DFT results

compound  space group  case  expt.  functional  remark  calculated band-gap energy [eV]
Li4CdN2  C2/m  +1.2% equibiaxial strain in (0001)  -  PBE0-1/3  -  2.8
PtAl3  P63/mmc  -  -  r²SCAN  -  0.0
CrCo2  Cmcm  -  -  GGA-PBEsol  -  0.0
InB3P3As  Cm  -0.5% equibiaxial strain in (001)  -  r²SCAN  -  0.0
Sc3InS6  Cmc21  -  -  HSEsol  -  2.6
AgAlSe2  Cm  -  AgAlSe2 (I-42d): band gap = 2.55 eV  GGA-PBEsol  doubtful: it relaxed to a cell whose proportions differ from the given one's by over 8%  0.0
RhAgIr6  P4/mmm  -  -  PBEsol+DMFT  -  0.0
Ca2Al2Te5  P-3m1  -  -  r²SCAN+D3(BJ)  -  0.8
Zr2PtPdGa2  P-6m2  -  -  GGA-PBEsol  -  0.0
FePt4PdAs  P4/mmm  -  -  PBEsol+DMFT  -  0.0
Pt3AgCd2  P4/mmm  fixed Pt3AgZn2 cell  -  r²SCAN  -  0.0
KAuCdS2  P2/c  -  -  AM05  -  2.0
TlCuTiSe3  P21/m  -  -  HSE06  -  0.9
Cs3InF4  R3m  -  -  PBE0  -  4.8
Ca4Au4Si3Ge  R3  -  -  r²SCAN  -  0.0
CuZnGa2  Cmcm  -3% biaxial strain in the (010) plane  -  HSE12+SOC  -  0.0